With PET-MAD-S 1.6 (machine-learned potential), we obtain for Pd2Ti3 (I4/mmm, No. 139) a bulk modulus of 126 GPa.
With GGA-PBEsol, we obtain for PdRaBaO3 (C2/c, No. 15) a bulk modulus of 96 GPa.
Experiment gives GeO2 (P42/mnm) a bulk modulus of 259 GPa (single crystal, ultrasonics). With PET-OMAD-S (machine-learned potential), we obtain for GeO2 (Pna21) a bulk modulus of 20 GPa.
Calculations on Cu2MoMg (P4/mmm, No. 123) with r²SCAN yield a bulk modulus of 131 GPa.
Calculations on Al3NP2 (P3m1, No. 156) with GGA-PBEsol yield a bulk modulus of 102 GPa.
Calculations on AlMo7 (Cmmm, No. 65) with GGA-PBEsol yield a bulk modulus of 254 GPa.
With HSE, we obtain for Ni2NbCd (P4/mmm, No. 123) a bulk modulus of 153 GPa.
Calculations on ScHf3Ti2 (Amm2) with HSE yield a bulk modulus of 102 GPa.
Calculations on WRu5Al4 (P4/mmm) with HSE yield a bulk modulus of 233 GPa.
With DFT-LDA, we obtain for ScCN2F (Cmcm) a bulk modulus of 108 GPa.
With PET-OMAD-S (machine-learned potential), we obtain for KRbMg2As2 (P4mm) a bulk modulus of 26 GPa.
With PET-OMAD-S (machine-learned potential), we obtain for BaSrPd2Al4 (Amm2) a bulk modulus of 55 GPa.
With PET-MAD-S 1.6 (machine-learned potential), we obtain for V5Si (Cmmm, No. 65) a bulk modulus of 175 GPa.
Calculations on MgCd3Se2Te2 (Cmm2) with PET-OMAD-S (machine-learned potential) yield a bulk modulus of 43 GPa.
Calculations on Sc2Zr2SiGe3As4 (Fmm2) with PET-MAD-S 1.6 (machine-learned potential) yield a bulk modulus of 87 GPa.
With MACE-MPA-0 (machine-learned potential), we obtain for TlRb3CsBr5 (P1, No. 1) a bulk modulus of 12 GPa.
With GGA-PBEsol, we obtain for TiBaN2 (P4/nmm, No. 129) a bulk modulus of 114 GPa.
With MACE-MPA-0 (machine-learned potential), we obtain for Sn4Co2Mn (R-3m, No. 166) a bulk modulus of 75 GPa.
Calculations on Bi2Au2RbCs3 (Pm, No. 6) with GGA-PBEsol yield a bulk modulus of 13 GPa.
With DFT-LDA, we obtain for GaAlBP3 (P3m1) a bulk modulus of 105 GPa.
With r²SCAN, we obtain for BiLaRa2O6 (C2/m, No. 12) a bulk modulus of 114 GPa.
Calculations on Zn2Pt2LaCa (P-3m1, No. 164) with HSE yield a bulk modulus of 70 GPa.
Calculations on TaBaNO2 (P4mm, No. 99) with SevenNet-l3i5 (machine-learned potential) yield a bulk modulus of 125 GPa.
With GGA-PBEsol, we obtain for V2SiMoC4 (P3m1, No. 156) a bulk modulus of 218 GPa.